Computed values

With HSE06@PBE, we obtain for monoclinic zirconium(IV) bromide (ZrBr4) (P2/c, No. 13) (-3% (001) biaxial strain) a computed lowest direct band-gap energy E_dir of 4.179 eV.

Calculations on orthorhombic tin(II) oxide (SnO) (Pmn21, No. 31) (shear strain of +1.8% between the [001] and [100] directions) with PBE+D3(BJ) yield a computed lowest direct band-gap energy E_dir of 1.865 eV. In experiments on unstrained SnO (P4/nmm), the smallest direct gap is 2.27 eV.

With HSE06@PBE, we obtain for tetragonal Ba2ZrSnO6 (I4/m, No. 87) (constrained to the Sr2ZrSnO6 lattice) a computed lowest direct band-gap energy E_dir of 6.534 eV. As measured, unstrained BaZr0.5Sn0.5O3 (alloy, Pm-3m) has a band gap of 4.2 eV (UV-vis diffuse reflectance at room temperature).

With PBEsol, we obtain for rhombohedral In2GaAlO6 (R3, No. 146) (+2.4% (0001) biaxial strain) a computed lowest direct band-gap energy E_dir of 1.657 eV.

Calculations on Ba2SrTi3O9 (Pm) (-1.2% biaxial strain in the (001) plane) with r2SCAN yield a computed lowest direct band-gap energy E_dir of 2.752 eV.

With WC, we obtain for tetragonal yttrium orthotantalate (YTaO4) (P-4m2, No. 115) (under an applied pressure of 6 GPa) a computed lowest direct band-gap energy E_dir of 2.780 eV. In the lab, YTaO4 (C2/c) at ambient pressure shows a band gap of 5.0 eV (transmittance).

With HSE06@PBE, we obtain for tetragonal HfZrGe2O8 (I-4, No. 82) (+2% (100) biaxial strain) a computed lowest direct band-gap energy E_dir of 5.760 eV.

With PBE, we obtain for tetragonal TiZrO4 (P4/mmm, No. 123) a computed lowest direct band-gap energy E_dir of 1.505 eV. Experimentally, TiZrO4 (alloy, Pbcn) has a band gap of 3.65 eV (diffuse reflectance at room temperature).

With HSE06@PBE, we obtain for hexagonal zinc monosulfide (+0.75% [0001] uniaxial strain) a computed lowest direct band-gap energy E_dir of 3.413 eV. When unstrained ZnS (2H, P63mc) is measured, the band gap is 3.91 eV (2 K, gap at Gamma).

Calculations on ZrO2 (P42/nmc) (at 3 GPa) with HSE03 yield a computed lowest direct band-gap energy E_dir of 5.569 eV. Measurements on ZrO2 (tetragonal, P42/nmc) find a smallest direct gap of 5.87 eV (film, nanostructure, 5 nm layers in Al2O3 nanolaminate, Al2O3 absorption subtracted, optical transmission and reflection).

Calculations on anatase titanium(IV) oxide (I41/amd, No. 141) (-3% (001) biaxial strain) with PBEsol yield a computed lowest direct band-gap energy E_dir of 2.674 eV. Experiment gives unstrained TiO2 (anatase, I41/amd) a smallest direct gap of 3.98 eV (experiment quoted from earlier work).

Calculations on trigonal Ge2As2Te5 (P-3m1, No. 164) with GW (G0W0@PBE) yield a computed lowest direct band-gap energy E_dir of 0.471 eV.

With PBE+D3, we obtain for orthorhombic SnSiO4 (Cmmm, No. 65) (-1.6% [100] uniaxial strain) a computed lowest direct band-gap energy E_dir of 1.670 eV.

With LDA, we obtain for monoclinic barium sulphite (BaSO3) (P21/m, No. 11) a computed lowest direct band-gap energy E_dir of 4.105 eV.

With GW (G0W0@LDA), we obtain for trigonal CaMg2PBi (P3m1, No. 156) a computed lowest direct band-gap energy E_dir of 1.054 eV.

With AM05, we obtain for tetragonal W3MoO12 (P4/mmm, No. 123) (shear strain of +1.12% between the [100] and [001] directions) (remark: doubtful: the gap is so narrow that the bands may be crossed or inverted) a computed lowest direct band-gap energy E_dir of 0.124 eV.

With r2SCANh+D4, we obtain for hexagonal lanthanum sesquioxide (La2O3) (P6/mmm, No. 191) (initial structure: P321) a computed lowest direct band-gap energy E_dir of 3.159 eV. In experiments on La2O3 (C-form, Ia-3), the optical gap is 5.6 eV (film, onset of strong absorption, UV absorption edge).

Calculations on a two-dimensional crystal of hafnium(IV) sulfide (HfS2) with HSE06 yield a computed lowest direct band-gap energy E_dir of 3.015 eV.

With HSE06, we obtain for rock-salt CdS (Fm-3m) a computed lowest direct band-gap energy E_dir of 2.842 eV. In experiments on CdS (greenockite, P63mc), the band gap is 2.4 eV.

With PBE0@PBE, we obtain for Sn3S4Se2 (P3m1) a computed lowest direct band-gap energy E_dir of 2.584 eV.

Calculations on matlockite-type BaFCl (P4/nmm) (+1% uniaxial strain along [110]) with r2SCAN yield a computed lowest direct band-gap energy E_dir of 6.007 eV.

With HSE06, we obtain for trigonal Be3Zn3SSe5 (P3m1, No. 156) a computed lowest direct band-gap energy E_dir of 3.267 eV.

Calculations on rhombohedral InAlO3 (R32, No. 155) with HSE06@PBE yield a computed lowest direct band-gap energy E_dir of 4.501 eV.

With LDA, we obtain for P4S5 (P21/m) (+1.8% shear strain between [100] and [010]) a computed lowest direct band-gap energy E_dir of 2.078 eV.

Calculations on trigonal elemental sulfur (S) (P3121, No. 152) (+0.75% (0001) biaxial strain) with GW (G0W0@PBEsol) yield a computed lowest direct band-gap energy E_dir of 3.377 eV.

Calculations on monoclinic BiSbTe3 (P21/m, No. 11) (-0.5% (001) biaxial strain) with r2SCAN+D4 yield a computed lowest direct band-gap energy E_dir of 0.407 eV.

With HSE06@PBE, we obtain for monoclinic CdSnO2 (P21/m, No. 11) a computed lowest direct band-gap energy E_dir of 1.756 eV.

With rSCAN, we obtain for tetragonal bismuth oxyselenide (Bi2O2Se) (I4/mmm, No. 139) a computed lowest direct band-gap energy E_dir of 1.955 eV.

Calculations on cubic Zn4TeO7 (F-43m, No. 216) with LDA (remark: doubtful: the gap is so narrow that the bands may be crossed or inverted) yield a computed lowest direct band-gap energy E_dir of 0.067 eV.

With HSE06@PBE, we obtain for tetragonal GeFCl (P4/nmm, No. 129) a computed lowest direct band-gap energy E_dir of 4.005 eV.

Calculations on orthorhombic Ba3Ti2ZrO9 (Cmmm, No. 65) ((001) in-plane biaxial strain of -2.4%, no out-of-plane cell relaxation) with revTPSS yield a computed lowest direct band-gap energy E_dir of 2.294 eV.

With PBE0@PBE, we obtain for Sr2ZnMoO6 (Fm-3m) a computed lowest direct band-gap energy E_dir of 4.880 eV.